r2SCAN predicts that BaNi3P7 in R3m has a calculated band gap of 0.00 eV. HSE06 predicts that La4Ir6O19 in I23 has a calculated band gap of 0.74 eV. r2SCAN gives Ti7O9N2 in C2/m a calculated band gap of 0.00 eV. r2SCAN gives Ti3SnO in Cmcm a calculated band gap of 0.00 eV. HSE06 predicts that Ba2Al6SnTe12 in P4/n has a calculated band gap of 1.76 eV. HSE06 gives Sr4Ti5Si4O22 in C2/m a calculated band gap of 3.58 eV. HSE06 predicts that Cd2In6Sn2AsP9 in P2 has a calculated band gap of 1.08 eV. r2SCAN predicts that Tl4CaO3 in C2/m has a calculated band gap of 0.61 eV. r2SCAN gives LaY2Ta3O12 in C2/c a calculated band gap of 4.63 eV. HSE06 predicts that ZnAl2GeSb4 in P222_1 has a calculated band gap of 0.63 eV. G0W0 with spin-orbit coupling gives Hf2ON2 in P1 a calculated band gap of 3.24 eV. HSE06 predicts that InAl3As4 in Pmn2_1 has a calculated band gap of 2.09 eV. r2SCAN gives Pd7Se2 in P2_1/c a calculated band gap of 0.00 eV. HSE06 gives Ce2GeN4 in Fd-3m a calculated band gap of 0.00 eV. an optimally tuned hybrid with spin-orbit coupling predicts that Bi2O2Se in I4/mmm has a calculated band gap of 0.82 eV. HSE06 gives Pt13As2S24 in C2/m a calculated band gap of 1.11 eV. HSE06 gives AlSi4C4N in Pmc2_1 a calculated band gap of 3.29 eV. HSE06 predicts that K2NaInBi2 in Ibam (remark: without spin-orbit coupling) has a calculated band gap of 0.64 eV. HSE06 gives MgCdP4 in Pc a calculated band gap of 2.08 eV. HSE06 predicts that Zr2(BO4)(AsO4) in I-4m2 has a calculated band gap of 5.02 eV. HSE06 predicts that BaSr2Ti2GeO9 in P4/mmm has a calculated band gap of 3.30 eV. HSE06+D3 gives IOF5 in I4 a calculated band gap of 4.68 eV. r2SCAN predicts that Nb3MoC4 in Cmmm has a calculated band gap of 0.00 eV. r²SCAN+rVV10 predicts that AgBi8Cu7O8Se2S6 in Pmm2 has a calculated band gap of 0.71 eV. HSE06 gives ScCr(BO3)2 in R-3 a calculated band gap of 4.59 eV. HSE06 predicts that W2Se3S in P-6m2 has a calculated band gap of 0.92 eV. DD-r²SCANH with spin-orbit coupling gives Ca3Al2Ge3O12 in Ia-3d a calculated band gap of 7.38 eV. In experiments on it, the optical gap is 6.0 eV (garnet, approximate, absorption edge near 210 nm, diffuse reflectance). r2SCAN predicts that GeOS in I212121 has a calculated band gap of 2.82 eV. DD-RSH-CAM with spin-orbit coupling predicts that WMoSe4 in P-6m2 has a calculated band gap of 1.29 eV. In the lab, Mo0.5W0.5Se2 (monolayer, P63/mmc) shows an optical gap of 1.65 eV (monolayer, 12 K, photoluminescence). DD-r²SCANH with spin-orbit coupling gives K2HgCl4 in Cmmm a calculated band gap of 5.91 eV. HSE06 gives KGa3Al2SnP6 in P6_3mc a calculated band gap of 0.86 eV. HSE06 gives InAlF4 in Imma a calculated band gap of 1.77 eV.